Compound  Space group  System  Method  Remark  Result  observed
Fe₂MnNi₄Pt  P4/mmm  -  HISS  -  calculated band gap 0.0 eV  -
IrLaPb₂  Cmcm  -  r²SCAN+rVV10+SOC  -  calculated band gap 0.0 eV  -
Ti5VAg8  Cmmm  -2.4% biaxial strain in the (001) plane  PBEsol  not the ground state  density of states within about 0.4 eV of the Fermi level 0.708 states/eV per atom; spin polarisation near the Fermi level 14.15 %; largest spin moment on one atom 1.792 μB; energy relative to the unstrained cell 17.70 meV/atom; mean in-plane stress, positive in tension -7.687 GPa  -
AgCuIn4  C2/m  -  PET-OMat-S (machine-learned potential)  without LO-TO splitting  top optical phonon 142 cm-1  -
Se₅Ta₂  Pmmn  -  DD-r²SCANH  -  calculated band gap 1.7 eV  -
AgCoCu₄Sn₂  Pmm2  (010) plane strained biaxially by -2%  SevenNet-l3i5 (machine-learned potential)  -  volume 15 Å³/atom  -
Pt5Cu3  Cmmm  -  PBEsol+SOC  -  density of states within about 0.2 eV of the Fermi level 0.895 states/eV per atom  -
As₃Ga₇P₂Sb₂  Cm  -  HSE06  -  calculated smallest direct gap 0.936 eV; median energy of the optical transitions 4.519 eV  -
Cd4PbS3Te2  Cm  -  r2SCAN  -  energy of formation -0.6 eV/atom  -
Mo3WTe8  Imm2  -  MS2  doubtful  hole mass (harmonic mean over directions) 1.474 m_e  -
ordered Mg₀.₂₅Cd₀.₅Hg₀.₂₅Te  P3m1  -  r2SCAN  -  elastic Debye temperature 157.7 K  -
Ag₃Co₂Cu₃  Amm2  under +3% shear between [010] and [001]  r2SCAN  -  density of states within about 0.2 eV of the Fermi level 0.425 states/eV per atom; spin polarisation near the Fermi level -35.15 %; largest spin moment on one atom 1.873 μB; energy relative to the unstrained cell 3.079 meV/atom; shear stress 2.333 GPa  -
CoFe₂Pd  P6̄m2  -  LDA  -  net moment 1.8 μB/atom  -
Zr8Rh2FeNi  P4212  -1.5% biaxial strain in the (001) plane  PBEsol  -  volume 18 Å³/atom  -
C2H10N2O5  P21212  +1.6% biaxial strain in the (100) plane  HSE06+D3  -  lattice constant a 7.817 Å; lattice constant b 10.42 Å; lattice constant c 3.755 Å; density 1.543 g/cm³; mean distance to the nearest neighbour 1.096 Å; shortest distance from H to its first shell of neighbours 0.984 Å  C2H10N2O5 (P21212): a = 8.017, b = 10.309, c = 3.735 Å (diffraction, on the paper's own axes)
O₄SnTi  P2₁2₁2₁  -  HSEsol  -  calculated band gap 4.4 eV  -
Cl₆InPbSc  P312  -  SevenNet-0 (machine-learned potential)  -  energy of formation -1.6 eV/atom  -
O₁₁SrTa₂V₂  Cm  -  PBEsol+U  -  calculated band gap 2.8 eV  -
ordered ZrS₀.₂Se₁.₈  P3m1  (0001) plane strained biaxially by -1%  r²SCAN+D3(BJ)  -  energy relative to the unstrained cell 2.281 meV/atom; mean in-plane stress, positive in tension -1.473 GPa  -
CaLaTe₄Y₂  P2/m  ε = +1.6% along [001], all other strain components zero  r²SCAN+SOC  -  density of states within about 0.2 eV of the Fermi level 0.537 states/eV per atom  -
LiO₃Ta  R3̄c  under +4.5% shear between [0001] and [11̄00]  GW (G₀W₀@PBE)  -  calculated band gap 4.6 eV  unstrained LiO3Ta (R3c): band gap 4.6 eV
NaNbO₄Rb₂  I4̄2m  -  SevenNet-0+D3(BJ) (machine-learned potential)  without LO-TO splitting  top optical phonon 790 cm-1  -
CuNi₅Zn₂  I4/mmm  -  MACE-MPA-0 (machine-learned potential)  -  elastic constant C44 107.6 GPa; Poisson's ratio (Hill average) 0.317; longitudinal speed of sound in a polycrystal 5.261 km/s; transverse speed of sound in a polycrystal 2.726 km/s; elastic Debye temperature 401.3 K  -
NaLiGeTeO6  R3  -2% biaxial strain in the (0001) plane  HSE06  -  mean electron mass 0.49 m_e  -